formula; space group; system; functional; calculated energy band gap [eV]; lab value
β-Si3N4; P63/m; +1.5% biaxial strain in the (0001) plane, other dimensions held; GFN1-xTB (tight binding); 4.55; unstrained Si3N4 (amorphous): band gap = 5.0 eV (298 K)
cubic perovskite BaGeO3; Pm-3m; at 2 GPa; r2SCAN; 0.00; -
GaAsP2Te6; R3; -; PBE0@PBE; 1.16; -
ordered WS1.25Se0.75; Pm; Pm ordered phase, 55% dissimilar pairs; GW (G₀W₀@PBE); 1.19; -
WZrSe4; P3m1; -; rev-vdW-DF2; 0.00; -
Sr2TiNbO6; P4/mmm; [110], [001] shear strain component = +4.5%; TPSS; 0.00; -
Ga2NI; P-6m2; at the lattice parameters of Ga2NBr; r2SCAN+rVV10; 0.00; -
SrCaPI; Pmm2; P = 3 GPa; GW (G₀W₀@PBEsol); 1.84; -
ordered Mg0.5Cd0.5Te; R3m; -; HSE06@PBE; 1.95; -
Zn2NCl; R3m; -1% biaxial strain in the (0001) plane; PBE+D3(BJ); 0.00; unstrained Zn2NCl (Pna21): band gap = 3.21 eV
AuAgSe; Pmmm; P = 15 GPa; PBEsol+D3(BJ); 0.00; -
trigonal Se; P3121; -; r2SCAN; 1.11; band gap = 1.74 eV
YSc2N3; Immm; P = 6 GPa; AM05; 0.00; -
ordered MoSe1.25Te0.75; P3m1; +2.4% isotropic strain within the (0001) plane; HSE06@PBE; 0.69; -
TiCo2Al; P4/mmm; -0.8% uniaxial strain along [001]; LDA; 0.00; -
ZnGaAlO4; Imma; -; r2SCAN; 3.89; -
NaTl3Li4S4; P-43m; -; r2SCAN; 1.19; -
ordered Ge0.25Si0.75O2; P-4m2; P = 6 GPa; optB88-vdW; 4.83; -
2H-aluminum phosphide; -; -; GW (G₀W₀@PBE); 2.80; AlP (F-43m): band gap = 2.5 eV (4 K, excitonic edge of the indirect gap)
ZrSe2 (zirconium diselenide); P42/nmc; -; vdW-DF-cx; 0.48; ZrSe2 (P-3m1): optical gap = 1.2 eV (nominal composition, actually Se-deficient, optical measurements)
SnSi2; Imma; [100], [001] shear strain component = +4.5%; PBEsol; 0.00; -
GeSiO4; Cmmm; +2% uniaxial strain along [100], other dimensions held; HSE06@PBE; 4.83; -
simple cubic silicon; -; P = 2.5 GPa; r2SCAN; 0.00; Si (diamond cubic, Fd-3m) at ambient pressure: band gap = 1.12 eV (300 K, absorptance spectroscopy with Tauc analysis)
TiPdSi2; Pmn21; -; PBE; 0.00; -